In the lab, LaAlO3 (R-3c) shows a volume of 10.85 Å³/atom (diffraction). According to SevenNet-0 (machine-learned potential), rhombohedral LaAlO$_3$ has a volume of 11.1 Å³/atom.

According to PBEsol+D3, LaAuO2 [R-3m] has a volume of 18.9 Å³/atom.

According to r²SCAN, ThCo$_2$ [P6/mmm, No. 191] has a volume of 17.6 Å³/atom.

Measurements on InP (F-43m) find a volume of 25.41 Å³/atom (diffraction). At the GGA-PBEsol level, wurtzite InP [P63mc] shows a volume of 25.3 Å³/atom.

At the RPBE level, Cu2NI [C2] shows a volume of 21.9 Å³/atom.

Measurements on TaNi3 (Pmmn) find a volume of 12.22 Å³/atom (diffraction). According to GGA-PBE, orthorhombic TaNi$_3$ has a volume of 12.4 Å³/atom.

At the PET-MAD-S 1.6 (machine-learned potential) level, Ge$_4$SnSiN$_8$ [R3m, No. 160] shows a volume of 10.2 Å³/atom.

At the GGA-PBEsol level, Zn$_3$CdTe$_3$Se [R3m, No. 160] shows a volume of 27.8 Å³/atom.

According to PET-OMat-S (machine-learned potential), ordered In$_{1.5}$Ga$_{0.5}$O$_3$ [R3, No. 146] has a volume of 12.4 Å³/atom.

At the r²SCAN level, NbP$_2$ [C2/m, No. 12] shows a volume of 16.0 Å³/atom.

At the GGA-PBEsol level, In$_4$Al$_4$AsN$_7$ [P3m1, No. 156] shows a volume of 14.2 Å³/atom.

At the GGA-PBEsol level, Pb3Sn3S3Te2Se [Cm] shows a volume of 27.5 Å³/atom.

According to PET-OMat-S (machine-learned potential), Ge2BiSb3Se8 [Cm] has a volume of 29.2 Å³/atom.

At the WC level, ScGaBi$_2$O$_6$ [R3, No. 146] shows a volume of 12.9 Å³/atom.

According to DFT-LDA, ordered Mg$_2$Si$_{0.25}$Ge$_{0.75}$ [Pm-3m, No. 221] has a volume of 21.0 Å³/atom.

In the lab, BiVO4 (Pbcn) shows a volume of 13.46 Å³/atom (diffraction). At the GGA-PBEsol level, tetragonal scheelite BiVO$_4$ shows a volume of 12.6 Å³/atom.

At the MACE-MPA-0 (machine-learned potential) level, Ga$_2$AlInSb$_4$ [Pm, No. 6] shows a volume of 31.3 Å³/atom.

At the GGA-PBEsol level, Co$_3$Ge$_2$Se$_2$ [R-3m, No. 166] shows a volume of 14.2 Å³/atom.

At the rev-vdW-DF2 level, Fe$_2$PBr [P4mm, No. 99] shows a volume of 17.7 Å³/atom.

Measurements on Al (Fm-3m) find a volume of 16.41 Å³/atom (diffraction). According to GGA-PBE, face-centered cubic Al has a volume of 16.5 Å³/atom.

According to GGA-PBE, γ-MoC [P-6m2] has a volume of 10.4 Å³/atom.

Measurements on YNiSb (F-43m) find a volume of 20.96 Å³/atom (diffraction). At the r2SCAN+rVV10 level, half-Heusler YNiSb shows a volume of 20.9 Å³/atom.

According to GGA-PBE, Pb$_4$Zr$_2$HfTiO$_{12}$ [Amm2, No. 38] has a volume of 14.4 Å³/atom.

Experimentally, CdTe (F-43m) has a volume of 34.01 Å³/atom (diffraction). According to PET-OMat-S (machine-learned potential), wurtzite CdTe has a volume of 36.4 Å³/atom.

According to GGA-PBEsol, ordered InP$_{0.5}$As$_{0.5}$ [I-42d, No. 122] has a volume of 26.6 Å³/atom.

Measurements on Sn (Fd-3m) find a volume of 34.19 Å³/atom (diffraction). At the PET-OMat-S (machine-learned potential) level, α-Sn [Fd-3m, No. 227] shows a volume of 36.8 Å³/atom.

Experiment gives SrCrO4 (P21/c) a volume of 14.26 Å³/atom (diffraction). According to PET-MAD-S 1.6 (machine-learned potential), monazite-type SrCrO$_4$ has a volume of 14.3 Å³/atom.

According to PET-OMat-S (machine-learned potential), Pt$_3$Pd$_2$ [C2/m, No. 12] has a volume of 15.4 Å³/atom.

According to SevenNet-l3i5+D3(BJ) (machine-learned potential), ordered AlTe$_{0.5}$Se$_{0.5}$ [R3m, No. 160] has a volume of 28.5 Å³/atom.

In experiments on CaZn2Sb2 (P-3m1), the volume is 25.50 Å³/atom (diffraction). At the PET-OMat-S (machine-learned potential) level, CaZn$_2$Sb$_2$ [P-3m1, No. 164] shows a volume of 26.2 Å³/atom.

When MgSiO3 (Pbca) is measured, the volume is 10.41 Å³/atom (diffraction). According to PET-OMat-S (machine-learned potential), high-temperature clinoenstatite (MgSiO$_3$) has a volume of 11.2 Å³/atom.

At the SevenNet-0 (machine-learned potential) level, In$_2$GaAl$_3$P$_5$N [P31m, No. 157] shows a volume of 20.4 Å³/atom.